rhombohedral N2PbSi (No. 160); PET-MAD-S 1.6+D3(BJ) (machine-learned potential); lowest zone-center optical phonon frequency (negative if imaginary): 128.8 1/cm
tetragonal Al2Zn (No. 139), at 4 gigapascals; DFT (PBE); cell volume per atom: 15 Å^3/atom
hexagonal HfN2W (No. 187); PET-OMAD-S (machine-learned potential); lowest zone-center optical phonon frequency (negative if imaginary): 109.3 1/cm
monoclinic Ge8S2Se5Te (No. 6), uniaxial [100] strain of +2%, laterally clamped; rev-vdW-DF2; hole effective mass m_h* harmonically averaged over directions: 0.472 m_0; E_strained − E_unstrained: 0.874 meV per atom; uniaxial stress (tension positive): 0.682 GPa
B1 yttrium nitride, uniaxially strained by -1.5% along [110]; MACE-MPA-0 (machine-learned potential); cell volume per atom: 15 Å^3/atom; vs measured: unstrained YN (Fm-3m): volume 14.50 Å³/atom (diffraction)
monoclinic Cu3Ni (No. 12), (001) biaxial strain, ε_∥ = +2.25%, ε_⊥ = 0; DFT (PBEsol); mean nearest-neighbour distance: 2.506 angstrom; minimum first-shell coordination distance d_min of Cu: 2.498 angstrom; longest Cu bond length in the first coordination shell: 2.562 angstrom
InGe2GaSe5 (P3m1); rVV10; E_form: -0.3 eV atom⁻¹
Ge2S2SeTe, ultrathin sheet, in-plane strain: -1.6%, biaxial; DFT (r2SCAN); computed bandgap energy: 0.0 eV
tetragonal B2Fe5Si (No. 140), (001) biaxial strain, ε_∥ = -2.4%, ε_⊥ = 0; DFT (PBE); magnetization M: 1.0 μ_B/atom; vs measured: B2Fe5Si (I4/mcm): net moment 1.13 μB/atom (at 5 K, from the magnetisation in 5 T, on a polycrystal)
tetragonal BaCaO6Ti2 (No. 123), uniaxially strained by +0.5% along [110]; B3LYP; computed minimum direct band gap: 3.805 eV
aluminum (Al); DFT (LDA); cell volume per atom: 16 Å^3/atom; vs measured: volume 16.60 Å³/atom (diffraction)
YSc2InN4 (I4/mmm); DFT (PBE); computed bandgap energy: 0.7 eV
hexagonal magnesium oxide (MgO) (No. 194); DFT (LDA); ΔE (vs. P42/mnm phase): 470.7 meV per atom
orthorhombic Ag2CuSn (No. 25), at 5 gigapascals; DFT (PBE); longest Ag bond length in the first coordination shell: 2.981 angstrom; relative volume variation: -4.970 %
trigonal CdMg3S2Se2 (No. 156); PET-OMAD-S (machine-learned potential); single-crystal elastic constant C44: 12.45 GPa
hexagonal Co3Cu (No. 187); DFT (LDA); computed bandgap energy: 0.0 eV
tetragonal InKTe2 (No. 140), in the unit cell of TlInTe2; HSE06@PBE; computed bandgap energy: 1.7 eV
Pb3SrNb2O9 (P-3m1); BLYP (remark: doubtful); hole effective mass m_h* harmonically averaged over directions: 2.748 m_0
alpha-molybdenum trioxide (No. 62); rVV10; cell volume per atom: 13 Å^3/atom; vs measured: volume 12.68 Å³/atom (diffraction)
Fe2CoAu (P4/mmm), -4.5% biaxial strain in the (110) plane; SevenNet-l3i5 (machine-learned potential) (remark: doubtful: it relaxed to a cell whose proportions differ from the given one's by over 8%); cell volume per atom: 13 Å^3/atom
monoclinic Al5Ga3N8 (No. 8), ε_biax = -1.5% in the (001) plane; MACE-MPA-0 (machine-learned potential); cell volume per atom: 11 Å^3/atom
trigonal CdTe2Zn (No. 156); DFT (PBEsol); cell volume per atom: 31 Å^3/atom
orthorhombic MoSb2 (No. 58); DFT (LDA); computed bandgap energy: 0.0 eV
1T-tantalum disulfide (No. 164); r²SCAN+rVV10; lowest zone-center optical phonon frequency (negative if imaginary): 223.8 1/cm